Computed values

Formula & Symmetry & Case & Theory & Remark & Result & measured \\
\hline
AgAlGeSe4 & I-4 & (121) surface & r2SCAN+rVV10 & may be polar & surface energy 0.65 J/m² & - \\
TaON & P2₁3, No. 198 & - & r2SCAN meta-GGA & - & E_f -1.83 eV per atom & - \\
ThSn & Fm-3m & - & DFT (PBE) & - & volume per atom 33.0 A^3/atom & - \\
Cs3MgCl5 & I4/mcm & - & DD-RSH-CAM with spin-orbit coupling & - & theoretical energy band gap 8.23 eV & - \\
GaAs–AlAs alloy (32% AlAs) doped with Mg to 10^19.5 cm⁻³, grown at 900 °C, anion share 0.65 and a hydrogen partial pressure of 10^−0.5 bar, with a post-growth anneal at 575 °C & - & - & VASP (PBEsol) & - & log₁₀ of the valence-band hole concentration in cm⁻³ 19.50; acceptor energy level 0.0322 eV; log10 of the compensating charge concentration in cm⁻³ 15.62; log₁₀ solid solubility (cm⁻³) 19.67; supersaturation expressed as a chemical potential difference -0.0657 eV & - \\
cubic Na₃SbSe₄ & - & hydrogen interstitial (Hᵢ) & the study of a defect (r2SCAN+rVV10, against HSE06's band edges, with one trapped carrier's self-interaction removed) & - & defect formation energy (DFE) with EF at the center of the band gap, under defect-favoring growth conditions 1.40 eV & - \\
Ho2LuNi2 & C2/m & - & r2SCAN meta-GGA & - & E_f -0.36 eV per atom & - \\
Pd3Pb & Pm-3m & - & r2SCAN meta-GGA & - & E_f -0.32 eV per atom & formation enthalpy -118.4 kJ/mol, or -0.3068 eV/atom (high-temperature direct synthesis calorimetry) \\
TiSiSe & I4/mmm, No. 139 & - & HSE06 hybrid DFT & - & theoretical energy band gap 0.00 eV & - \\
InPS4 & I-4 & - & r2SCAN+rVV10 & - & volume per atom 24.0 A^3/atom & volume 23.87 Å³/atom (diffraction) \\
Ag₃IBr₂ & Immm, No. 71 & - & r2SCAN meta-GGA & - & E_f -0.39 eV per atom & - \\
K₂NaBiBr₆ & P2₁/c, No. 14 & - & HSE06 hybrid DFT & - & theoretical minimum direct band gap 4.31 eV & - \\
LiClO2 & P42/ncm & - & DD-r2SCANH & - & smallest vertical gap relative to the band gap Eg, both from DD-r2SCANH 0.00 eV & - \\
cubic Rb₃Sb & - & - & r2SCAN+rVV10 & - & calculated density 3.76 g/cc; atomization energy per atom 1.84 eV per atom & Rb3Sb (cubic): density 3.64 g/cm³ (X-ray density) \\
Mg3Nb6O9F2 & P-3m1 & - & r2SCAN meta-GGA & - & magnetic moment per atom 0.00 μ_B/atom & - \\
bcc V (211) surface & - & - & r2SCAN meta-GGA & - & E_vac − EF 3.93 eV & V (Im-3m): work function 4.44 eV (contact potential) \\
TlSbO2 & P21/m & (100) surface & HSE06, with the vacuum from r2SCAN+rVV10 & - & ionization potential from the HSE06 hybrid functional 5.38 eV; E_vac − EC (HSE06) 2.49 eV & - \\
PdAgH & P4/mmm, No. 123 & - & r2SCAN meta-GGA & - & magnetic moment per atom 0.00 μ_B/atom & - \\
HgSnCl₆ & R3̄, No. 148 & - & TASK & - & theoretical Eg,dir^TASK − Eg,fund^TASK 0.15 eV & - \\
YMgPb & I4/mmm, No. 139 & - & DFT (PBE) & - & magnetic moment per atom 0.00 μ_B/atom & - \\
KHf₄Os₃Au₂ & P4/mmm, No. 123 & - & r2SCAN meta-GGA & - & volume per atom 19.3 A^3/atom & - \\
Ba3Sc2O5I2 & I4/mmm & - & r2SCAN, of the electrons alone, at long wavelengths & - & refractive index 2.014; birefringence 0.036 & - \\
PON & I2₁2₁2₁, No. 24 & - & HSE06 hybrid DFT & - & theoretical minimum direct band gap 7.25 eV & - \\
H|Si4|H at −2% strain with 9×10¹² electrons per cm² & - & - & r2SCAN meta-GGA & - & Stark shift of the band gap -31 meV; capacitance-equivalent thickness t_CET 1.77 nm & - \\